Simulation summary

compound	space group	system	observed	theory	E_f [eV/atom]
chalcopyrite copper aluminium ditelluride	-	-	-	r2SCAN-L	-0.41
cesium thulium zinc telluride (CsTmZnTe3)	Cmcm, No. 63	-	-	RPBE	-1.10
gadolinium scandium sulfide (GdScS3)	Pnma, No. 62	-	-	BEEF-vdW	-2.06
α-manganese(II) molybdate	-	-	formation enthalpy = -284.8 kcal/mol (298 K, solution calorimetry)	vdW-DF3-opt2	-1.96
LiH (lithium hydride)	Fm-3m, No. 225	-	formation enthalpy = -91 kJ/mol (NaCl type, 298 K)	BLYP	-0.48
chalcopyrite silver gallium ditelluride	-	-	formation enthalpy = -119.6 kJ/mol (298 K, EMF)	r2SCAN-L	-0.32
CaZnOS (calcium zinc oxysulfide)	P63mc, No. 186	-	-	r2SCAN+D4	-2.11
barium lanthanum indium selenide (BaLa2In2Se7)	Pbam, No. 55	-	-	r2SCAN+D4	-1.72
hexagonal gallium mononitride	-	-	formation enthalpy = -130 kJ/mol (a quantity whose measured values have been debated)	BLYP	-0.35
TaFe2	P63/mmc	-	formation enthalpy = -13.8 kcal/mol (298 K)	vdW-DF-cx	-0.25
livingstonite HgSb4S8	-	-	-	revPBE+D3	-0.32
cesium silver titanium sulfide (Cs2Ag2TiS4)	P42/mcm, No. 132	-	-	BLYP	-1.10
NbF5	C2/m	-	formation enthalpy = -1814 kJ/mol (MoF5 type)	rVV10	-3.22
cubic perovskite rubidium calcium trifluoride	-	-	-	HSE	-3.57
8H hexagonal perovskite LiBa4Ta3O12	-	-	-	B3LYP	-3.23
Rb2CO3 (dirubidium carbonate)	P21/c, No. 14	-	formation enthalpy = -269.6 kcal/mol (298 K)	HSEsol	-1.84
γ-cuprous iodide	F-43m, No. 216	-	formation enthalpy = -67.8 kJ/mol (marshite, 298 K)	revPBE	-0.12
Cr5Si3	I4/mcm	-	formation enthalpy = -50.5 kcal/mol (298 K)	GGA-PBE	-0.30
LuCo3	R-3m	-	-	r²SCAN	-0.16
FeI2	P-3m1	-	formation enthalpy = -25 kcal/mol (298 K)	r2SCAN+rVV10, corrected for spin-orbit coupling	-0.25
CuAs2O4 (copper(II) metaarsenite)	P42/mbc, No. 135	-	-	B3LYP	-1.14
Fe2P	P-62m	-	formation enthalpy = -160.2 kJ/mol (298 K)	RPBE	-0.41
Heusler Ni2NbGa	Fm-3m	on the r2SCAN structure	-	RPA	-0.36
rock-salt uranium(II) oxide	-	-	-	MS2	-2.16
Co-Al compound Co2Al5	P63/mmc, No. 194	-	formation enthalpy = -70 kcal/mol (298 K)	revPBE	-0.44
cubic rubidium tetrahydridoborate	F-43m, No. 216	-	RbBH4 (Fm-3m): formation enthalpy = -246 kJ/mol, or -0.425 eV/atom (298 K)	MS2	-0.48
orthorhombic PdSe2	Pbca	-	-	PBE0	-0.42
gadolinium silver germanide (GdAgGe)	P-62m, No. 189	-	-	GGA-PBEsol	-0.70
strontium calcium tungsten oxide (Sr2CaWO6)	P21/c, No. 14	-	-	optB88-vdW	-3.13
Pb4V2O4(Se2O5)(SeO3)4	Fdd2, No. 43	-	-	DFT-LDA	-1.50
ferroelectric lithium metaniobate	-	-	formation enthalpy = -1338 kJ/mol	optB86b-vdW	-2.74
lithium magnesium vanadium oxide (LiMgVO4)	Cmcm, No. 63	-	-	HSE06+D3	-2.62